Task: estimate the HSE06 result for CdMnTe2 [Cm] (uniaxially strained by -1.5% along [100]).
Answer: theoretical band gap 2.29 eV
As measured, unstrained CdMnTe2 (alloy, F-43m) has a band gap of 2.2 eV (293 K, optical absorption edge).

Task: estimate the HSE06@PBE result for calcite-type gallium borate.
Answer: theoretical band gap 6.05 eV

Q: What does HSE03 give for CdO2Zn [P3m1] ((0001) in-plane biaxial strain of +2%)?
A: The theoretical band gap is 1.25 eV.

Q: What does rSCAN give for tungsten trioxide [Pm-3m]?
A: The theoretical band gap is 0.88 eV.
Measurements on WO3 (monoclinic, P21/c) find a band gap of 2.61 eV (powder, UV-vis diffuse reflectance).

Q: What does LDA give for YTOS [I4/mmm] (under 12 GPa pressure)?
A: The theoretical band gap is 0.55 eV.
Measurements on Y2Ti2O5S2 (Ruddlesden-Popper type layered perovskite, tetragonal, I4/mmm) at ambient pressure find a band gap of 1.9 eV (powder, UV-vis diffuse reflectance spectroscopy).

Q: What does HSE06 give for AgCuS3Th [Cmcm] (lattice fixed to that of KThCuS3)?
A: The theoretical band gap is 2.76 eV.

Q: What does HSE06@PBE give for MgO2Sn [P2_1/m]?
A: The theoretical band gap is 2.56 eV.

Q: What does GW (G₀W₀@PBE) give for 2H-copper gallium oxide?
A: The theoretical band gap is 2.31 eV.
Measurements on CuGaO2 (Pna21) find an optical gap of 1.47 eV (at an unstated temperature, by diffuse reflectance, on a powder).

Task: estimate the HSE06@PBE result for HfO4Sn [Cmmm] (lattice fixed to that of SnGeO4).
Answer: theoretical band gap 5.20 eV

Task: estimate the PW91 result for Cl6InLiRb2 [P4/mmm] (lattice fixed to that of Cs2LiInCl6).
Answer: theoretical band gap 1.27 eV

Q: What does RPBE give for HZO [Pc]?
A: The theoretical band gap is 3.89 eV.

Task: estimate the HSE06@PBE result for HI2MgNa [P2/m].
Answer: theoretical band gap 3.21 eV